[HSE06@PBE] zinc-blende AlN: computed minimum vertical band gap = 5.579 eV [expt.: AlN (F-43m): smallest direct gap = 5.93 eV (film, spectroscopic ellipsometry)]
[HSEsol] ZrTi3O8 (Cm): computed minimum vertical band gap = 4.494 eV
[PBE+U] periclase (MgO): computed minimum vertical band gap = 4.488 eV [expt.: band gap = 8.0 eV (rock-salt, approximate value)]
[HSE06] Cs3Bi (Fm-3m), on the lattice of Cs3Sb: computed minimum vertical band gap = 1.372 eV
[PBE] NaLaW₂O₈ (I-4): computed minimum vertical band gap = 4.147 eV [expt.: NaLaW2O8 (I41/a): optical gap = 4.07 eV (powder, UV absorption spectroscopy)]
[r2SCAN] Ga₆PAs₃Sb₂ (Pmm2): computed minimum vertical band gap = 0.755 eV
[HSE06] Ge₂Sc₂Te₅ (P-3m1): computed minimum vertical band gap = 1.114 eV
[HSE06@PBE] ZnGa₆SiN₈ (P-42m), +1.2% shear deformation between [110] and [001]: computed minimum vertical band gap = 3.116 eV
[rSCAN] Sr₂AlBiO₆ (Fm-3m): computed minimum vertical band gap = 0.751 eV
[r2SCAN] CdBr₂, two-dimensional (2D) nanosheet: computed minimum vertical band gap = 3.971 eV
[PBE0@PBE] In2O3 (P3121), -1% biaxial strain in the (11-20) plane: computed minimum vertical band gap = 2.232 eV [expt.: unstrained In2O3 (cubic, Ia-3): band gap = 2.8 eV]
[r2SCAN] Al₂BN₃ (P6₃mc), under an applied pressure of 12 GPa: computed minimum vertical band gap = 5.603 eV
[LAK] SrIn2SbP (P63mc): computed minimum vertical band gap = 0.446 eV
[GW (G₀W₀@PBE)] Si₃Sn (P-4m2), (001) plane strained biaxially by +1.6%: computed minimum vertical band gap = 0.859 eV
[HSE06@PBE] rhombohedral LiNbO₃ (R3c): computed minimum vertical band gap = 5.484 eV [expt.: smallest direct gap = 4.0 eV (single crystal, 298 K, direct transition)]
[HSEsol] β-Sn₃N₄ (P6₃/m), starting from the P63/m structure: computed minimum vertical band gap = 1.296 eV [expt.: Sn3N4 (γ, spinel, Fd-3m): band gap = 1.6 eV (direct, approximate)]
[WC] PbCdO₂ (P4/nmm), using the PbGeO₂ cell parameters: computed minimum vertical band gap = 1.232 eV
[HSE06] Sr₂ZrSnO₆ (Fm-3m): computed minimum vertical band gap = 5.859 eV
[PBE] Hf₂ZrTiO₈ (P-42m), uniaxial strain ε = -1.6% along [100]: computed minimum vertical band gap = 3.368 eV
[HSE06@PBE] Ga₅AlN₆ (Cm), (100) plane strained biaxially by +3%: computed minimum vertical band gap = 2.735 eV
[HSE06@PBE] KBiCl₄, two-dimensional (2D) nanosheet, using the AgBiCl₄ cell parameters: computed minimum vertical band gap = 3.998 eV
[HSEsol] PbZrN₂ (P3m1): computed minimum vertical band gap = 1.627 eV
[HSE06@PBE] La₂YAl₃O₉ (Cmmm), (001) plane strained biaxially by +2.4%: computed minimum vertical band gap = 4.970 eV
[GW (G₀W₀@PBEsol)] Ga3AlO6 (Cm): computed minimum vertical band gap = 4.471 eV [expt.: Al0.5Ga1.5O3 (alloy, monoclinic beta, C2/m): band gap = 5.15 eV (film, XPS energy loss onset)]